Simulation summary

crystal, symmetry, case, theory, remark, result, measured
AgNiAl3, P3m1, -, PBE, -, lowest optical phonon at the zone centre (negative if imaginary) 119.8 cm⁻¹, -
AlN, Fm-3m, under biaxial strain of -1.5% in the (110) plane, RPBE, -, theoretical band gap 4.57 eV, "unstrained AlN (phase not stated): band gap = 6.2 eV (extrapolated to 0 K, Varshni fit)"
YPbPSe, P4/mmm, -, MACE-MPA-0 (machine-learned potential), without LO-TO splitting, top optical phonon 170 cm⁻¹, -
Sc2GaAlO6, R3, -, PW91, doubtful: it includes the strain energy of another functional's geometry, energy of formation -2.97 eV per atom, -
Nb2Si4C3Ge3, P3m1, -, PET-OMAD-S (machine-learned potential), -, lowest optical phonon at the zone centre (negative if imaginary) 35.40 cm⁻¹, -
cubic perovskite YAlO3, -, -, MACE-MPA-0 (machine-learned potential), -, bulk modulus 191 GPa, "YAlO3 (GdFeO3-type perovskite, Pnma): bulk modulus = 192 GPa (isothermal, from high-pressure compression)"
Zr2NbN3, P-6m2, -, PBEsol, -, density of states within about 0.2 eV of the Fermi level 0.575 states/eV per atom, -
zincblende CdTe, F-43m, -, PW91, -, volume 35.8 Å³ per atom, volume = 34.01 Å³/atom (diffraction)
ZrN, Fm-3m, in the InN lattice, r2SCAN, -, density of states within about 0.2 eV of the Fermi level 0.343 states/eV per atom; mean Fermi velocity 10.04 10⁵ m/s, -
rutile GeO2, P42/mnm, under biaxial strain of -2% in the (001) plane, HSE06@PBE, -, theoretical band gap 3.17 eV, "unstrained GeO2 (rutile, P42/mnm): band gap = 4.68 eV"
ordered MgS0.6Se0.4, R3m, -, PBEsol, -, mean electron mass 0.23 electron masses, -
NbW3S8, Pm, -, rev-vdW-DF2, -, volume 18.4 Å³ per atom, -
GeSi3, P-4m2, -, PBE, -, theoretical band gap 0.36 eV, -
PtCu3Al8, C222, under biaxial strain of -2% in the (100) plane, EAM (force field), -, volume 15.8 Å³ per atom, -
Ba2PbSnO6, P4/mmm, under biaxial strain of +3% in the (001) plane, PBE, -, lattice constant a 4.402 Å; lattice constant c 8.440 Å; density 7.072 g/cm³; mean distance to the nearest neighbour 2.312 Å; shortest distance from Sn to its first shell of neighbours 2.032 Å; longest distance from Sn to its first shell of neighbours 2.201 Å, -
Ti3TaSi2Ge2, Pmmm, -, PBEsol, -, volume 15.2 Å³ per atom, -
GaSc5N6, P-6m2, +3% [0001] uniaxial strain, LDA, -, theoretical smallest direct gap 1.359 eV, -
Si2GeO6, C2, "(001) in-plane biaxial strain of +3.6%, no out-of-plane cell relaxation", PBEsol, -, mean distance to the nearest neighbour 1.651 Å; shortest distance from Ge to its first shell of neighbours 1.760 Å; longest distance from Ge to its first shell of neighbours 1.760 Å, -
In4Ga2P3As3, Cm, -, PBE, -, lattice constant a 18.33 Å; lattice constant b 4.187 Å; lattice constant c 8.359 Å; density 4.873 g/cm³; mean distance to the nearest neighbour 2.524 Å; β of the conventional cell 103.2 °, -
cubic BaZrO3, -, -, r2SCAN, -, theoretical band gap 3.66 eV, "band gap = 5.1 eV (powder, UV-vis diffuse reflectance)"
BaSnTi2O6, Amm2, -, PBEsol, -, lowest optical phonon at the zone centre (negative if imaginary) 67.35 cm⁻¹, -
scheelite-type NaO4I, -, -, PBE, -, mean electron mass 0.54 electron masses, -
AuNbCGe, R3m, -, PET-MAD-S 1.6 (machine-learned potential), without LO-TO splitting, top optical phonon 605 cm⁻¹, -
Ga2AlAs3, P3m1, -, r2SCAN, -, hole mass (harmonic mean over directions) 0.162 m_e, -